According to AM05, B2 cobalt aluminide [Pm3̄m] has a volume per atom of 11.2 Å^3/atom.

At the SOGGA level, Ag2HgPbS2Te2 [Fmm2] shows a volume per atom of 28.5 Å^3/atom.

Experimentally, GeBr4 (P21/c) has a volume of 34.68 Å³/atom (93 K, diffraction). At the HSE06+D3 level, germanium tetrabromide [I4̄2m] shows a volume per atom of 39.0 Å^3/atom.

As measured, LiAlO2 (P41212) has a volume of 10.52 Å³/atom (diffraction). According to HSE06, lithium aluminate [R3̄m] has a volume per atom of 9.7 Å^3/atom.

According to MACE-MPA-0 (machine-learned potential), CuLiZr₄ [Cmmm] has a volume per atom of 19.9 Å^3/atom.

According to HSE06, MgHg2ZnTe4 [I-42m] has a volume per atom of 33.3 Å^3/atom.

At the PBEsol level, V₃MgN [Pm3̄m] shows a volume per atom of 12.4 Å^3/atom.

At the LDA level, Zr₄Te₃Se [I4mm] shows a volume per atom of 22.5 Å^3/atom.

At the PET-OMAD-S (machine-learned potential) level, CdMg₃S₄ [P4̄m2] shows a volume per atom of 23.1 Å^3/atom.

According to r²SCAN+D3(BJ), HgSbP [Cm] (+0.8% uniaxial strain along [010]) has a volume per atom of 28.1 Å^3/atom.

According to r²SCAN, PdWNbZr [Immm] (uniaxial [010] strain of +1%) has a volume per atom of 17.4 Å^3/atom.

According to PET-OMAD-S (machine-learned potential), Ga₂Sc₂YN₅ [R3̄m] has a volume per atom of 11.0 Å^3/atom.

According to AM05, LiNCO [R3̄] has a volume per atom of 14.0 Å^3/atom.

When Cd2BaGe2 (I4/mmm) is measured, the volume is 25.03 Å³/atom (298 K, diffraction). At the PET-OMat-S (machine-learned potential) level, Cd₂BaGe₂ [Fmmm] shows a volume per atom of 26.1 Å^3/atom.

At the optB86b-vdW level, Y₂NBi [P4/nmm] (+2% (110) biaxial strain) shows a volume per atom of 23.9 Å^3/atom.

At the PBEsol level, CdN₆ [C2] shows a volume per atom of 14.6 Å^3/atom.

At the r²SCAN+D4 level, K₃ClBr₂ [P3̄m1] (under 0.5 GPa) shows a volume per atom of 33.1 Å^3/atom.

At the PBEsol0 level, AlGaIn₂Sb₃As [P1] shows a volume per atom of 29.2 Å^3/atom.

At the r²SCAN level, Zn₃Cd₃O₂Te₄ [Cm] shows a volume per atom of 25.7 Å^3/atom.

At the SG4 level, CuPd₂Sc₃ [P4/mmm] shows a volume per atom of 17.3 Å^3/atom.

At the PET-OMAD-S (machine-learned potential) level, magnesium tin nitride [I4̄2d] shows a volume per atom of 14.0 Å^3/atom.

According to HSE06, IrPt3Rh4 [R-3m] (at 3 GPa) has a volume per atom of 14.0 Å^3/atom.

According to r²SCAN-L, IrY₂Si₂ [P4/mbm] has a volume per atom of 18.9 Å^3/atom.

At the MS-PBEl level, Li₂Na₂Cs₄TeSe₃ [Fmm2] (under 1.5 GPa) shows a volume per atom of 32.4 Å^3/atom.

At the PET-OMat-S (machine-learned potential) level, GaNaRb₂I₄ [P2/m] shows a volume per atom of 43.7 Å^3/atom.

According to LDA, γ-germanium nitride [Fd3̄m] (uniaxial [001] strain of +2%) has a volume per atom of 9.9 Å^3/atom.

At the r²SCAN+rVV10 level, TlPbBr3 [R3c] shows a volume per atom of 37.3 Å^3/atom.

According to PBEsol, K₂HOCl [P2₁/m] (uniaxial [001] strain of +2%) has a volume per atom of 20.7 Å^3/atom.

Experimentally, unstrained Nb3Sn (Pm-3n) has a volume of 18.49 Å³/atom (diffraction). At the r²SCAN level, A15 niobium-tin [Pm3̄n] (uniaxial [111] strain of -2%) shows a volume per atom of 18.6 Å^3/atom.

According to optB88-vdW, Bi2Ir [Fm-3m] has a volume per atom of 26.1 Å^3/atom.

As measured, unstrained NiHg (P4/mmm) has a volume of 13.99 Å³/atom (diffraction). At the HISS level, NiHg [Pm3̄m] (-1.5% (001) biaxial strain) shows a volume per atom of 14.9 Å^3/atom.

According to r²SCAN+rVV10, Au₄Ta [I4/m] has a volume per atom of 17.1 Å^3/atom.